When a (10-14)-oriented AgSnSe2 surface [No. 166] is calculated with RPBE, the E_surf is 0.13 J m⁻². We ran r²SCAN on Pd7TlGe2 [No. 12] and found that its shear elastic modulus is 37 GPa and its Young's modulus E is 103 GPa. When LiMgBN2 [I-4m2] is calculated with r²SCAN, the cell volume per atom is 12.6 Å^3/atom. When dilute-limit Be incorporation in ε-Co3N is calculated with r²SCAN, the beryllium heat of solution is -0.39 eV, the enthalpy of dissolution per Be atom at saturation is 1.64 eV and the volume change per Be solute atom is -2.4 Å^3. When Ti3N2 [No. 167] is calculated with r²SCAN, the compression modulus is 241 GPa. When Zn2V4O9 [C2/c] is calculated with r²SCAN+U, the shear elastic modulus is 50 GPa and the Young's modulus E is 130 GPa. We ran r²SCAN on PdCu2Zn5 [No. 139] and found that its mean formation energy of a set of vacancies is 0.07 eV. When YGaS3 [Ama2] is calculated with r²SCAN+rVV10, the lowest E_f (antisite pair) is 1.25 eV. We ran r²SCAN on a (210)-oriented KBaAsO4 surface [No. 62] and found that its E_surf is 0.52 J m⁻². When α-Zr [P63/mmc] (no spin) is calculated with r²SCAN, the formation energy is 0.01 eV atom⁻¹. When a (01-15)-oriented Hf2ZrN2 surface [No. 166] is calculated with r²SCAN, the non-dissociative H2 adsorption energy with the r2SCAN functional is -0.18 eV. When Rb2Te5 [No. 12] is calculated with the study of doping limits (r²SCAN+rVV10, against HSE06's band edges), the upper limit of the Fermi level under n-type doping, measured down from the CBM is 0.10 eV. We ran r²SCAN+U on monoclinic beta-MoO3 and found that its calculated Eg (direct) is 2.29 eV. In the lab, MoO3 (orthorhombic alpha-MoO3, Pnma) shows a smallest direct gap of 3.2 eV (nanostructure, diffuse reflectance spectroscopy). When Zr21Nb7C28O [No. 1] (spin polarisation off) is calculated with r²SCAN, the formation energy is -0.93 eV atom⁻¹. When Zr3CSb [No. 63] is calculated with r²SCAN, the shear elastic modulus is 82 GPa and the Young's modulus E is 205 GPa. We ran r²SCAN+rVV10 on CuGaTeSe [I212121] and found that its shear elastic modulus is 29 GPa and its Young's modulus E is 77 GPa.